Calculated properties

tetradymite-type Hf2PTe2(0001) slab by r2SCAN+rVV10 => work function 5.03 eV
Li8SiO6 (P63cm) by r²SCAN => theoretical density 2.24 g cm⁻³, decomposition energy (negative if stable) -5 meV per atom, cohesive energy 4.62 eV per atom
NiMnP2O7 (C2) by r2SCAN+U, with HSE06's ε∞ => maximum electromechanical coupling coefficient k_t² 2.0 %, maximum piezoelectric voltage constant g33 102.6 mV m/N, maximum piezoelectric energy-harvesting FOM (e31,f)²/(ε_0ε_r) 23.8 GPa, k²_max (thickness-shear mode) 19.1 %
GdTiO3 (Pnma) by r2SCAN+U => shear modulus G 76 GPa, elastic modulus (E) 200 GPa
Ti4GeN3 (P63/mmc), (20-23) surface by r²SCAN => specific surface energy 1.89 J/m2
zinc manganese tin oxide ZnMnSnO4 (P4_122) by r2SCAN, quasi-harmonic to first order => αV/3 at 300 K (r2SCAN) 6.7 ppm/°C, mean linear CTE (300–1000 K, r2SCAN) 8.1 ppm/°C, average Grüneisen parameter at 300 K (r2SCAN) 1.11, r2SCAN thermal pressure coefficient at 300 K 3.04 MPa/K
Al4Ca2Si5O18 (Cccm) by r²SCAN => shear modulus G 50 GPa, elastic modulus (E) 133 GPa
Ag-Au compound Ag3Au2 (P-1) by r²SCAN => theoretical density 13.73 g cm⁻³, decomposition energy (negative if stable) 1 meV per atom, cohesive energy 3.16 eV per atom, N(EF) 0.25 per eV per atom
lanthanum zinc oxide La4Zn2O (I4/mmm) by r2SCAN, for the best-conducting or the mean polarisation (remark: above a zero of ε1 at 0.39 eV that is too damped to count) => ħω_p of the lowest plasmon (most conductive polarisation or polarisation average) 11.70 eV
W-Zn-Al compound WZnAl2 (I4/mmm) by r²SCAN => ΔHf -0.15 eV per atom
Sc-Hf compound ScHf3 (P6_3/mmc), (0001) surface plane by r²SCAN => work function 4.30 eV
scheelite WCaO4 by r²SCAN => r2SCAN phonon thermal conductivity in the a direction at 300 K from Boltzmann transport theory 2.92 W/mK, κL along b at 300 K (r2SCAN, phonon BTE) 2.92 W/mK, κL along c at 300 K (r2SCAN-BTE) 2.64 W/mK, phonon mean free path at which the normalized cumulative κL reaches 0.5 (BTE with r2SCAN, T = 300 K) 10.8 nm, direction-averaged phonon thermal conductivity of the isotopically pure crystal at 300 K from the Boltzmann transport equation with r2SCAN 2.84 W/mK, proportion of heat-carrying phonon scattering due to four-phonon interactions in an r2SCAN BTE calculation at 300 K 5.3 %; vs lab value: thermal conductivity = 4.6 W/(m K) (single crystal)
La2NF (R-3m) by r²SCAN => mean atomic volume 18.3 A^3/atom
Hf2Ga (I4/mcm), (110) surface by r²SCAN => specific surface energy 2.22 J/m2
orthorhombic MgSiN2 (Pna21) by r2SCAN+rVV10 => r2SCAN phonon thermal conductivity in the a direction at 300 K from Boltzmann transport theory 54.43 W/mK, κL along b at 300 K (r2SCAN, phonon BTE) 62.61 W/mK, κL along c at 300 K (r2SCAN-BTE) 61.73 W/mK, phonon mean free path at which the normalized cumulative κL reaches 0.5 (BTE with r2SCAN, T = 300 K) 221.0 nm, direction-averaged phonon thermal conductivity of the isotopically pure crystal at 300 K from the Boltzmann transport equation with r2SCAN 62.46 W/mK, proportion of heat-carrying phonon scattering due to four-phonon interactions in an r2SCAN BTE calculation at 300 K 2.1 %; vs lab value: thermal conductivity = 23 W/(m K) (ceramic, 300 K), thermal conductivity = 23 W/(m K) (polycrystal, 300 K)
AlSiO3 (P-31m), temperature: 300, grain: 20, mass of: Si, mass: 70.8 by Boltzmann equation in r2SCAN, with Si's mass set to 70.8 => wave-like tunneling fraction of the lattice thermal conductivity at 300 K from the Boltzmann transport equation in r2SCAN with the mass of one element altered 1.00 %, four-phonon contribution to the total scattering rate of heat-carrying phonons at 300 K with one element's mass modified (BTE, r2SCAN) 2.0 %, mean free path above which phonons carry half of the heat at 300 K (Boltzmann transport equation, r²SCAN, altered mass for one element) 183.3 nm, lattice thermal conductivity along the a axis at 300 K from the Boltzmann transport equation in r2SCAN with the atomic mass of one element changed 59.13 W/mK, phonon thermal conductivity along the b axis at T = 300 K from r²SCAN Boltzmann transport calculations with the mass of one atomic species modified 59.13 W/mK, lattice thermal conductivity along the c axis at 300 K (BTE, r2SCAN, one element's mass modified) 41.56 W/mK